Sc3ZrGeAs3 (space group Pm-3m) by r²SCAN -> shear modulus 56 GPa, Young's modulus E 141 GPa
tetragonal MnPd4Pt4 (space group I4/mmm) by r²SCAN -> shear modulus 69 GPa, Young's modulus E 187 GPa
trigonal AgCs3I2 (space group P-3m1) by r²SCAN -> shear modulus 7 GPa, Young's modulus E 17 GPa
tetragonal O11Ta12 (space group I4/mmm) by r²SCAN -> shear modulus 158 GPa, Young's modulus E 395 GPa
tetragonal As4Be3Se (space group P-4m2) by r²SCAN -> shear modulus 57 GPa, Young's modulus E 138 GPa
CuCdO2 (space group I41/a) by r²SCAN -> shear modulus 46 GPa, Young's modulus E 124 GPa
hexagonal MgSe3Ti2 (space group P63/mmc) by r²SCAN -> shear modulus 46 GPa, Young's modulus E 114 GPa
cubic hafnia by r²SCAN -> shear modulus 123 GPa, Young's modulus E 321 GPa [measured: HfO2 (P21/c): shear modulus = 109.2 GPa (powder, sonic resonance at room temperature), Young's modulus = 283.6 GPa (powder, sonic resonance at room temperature)]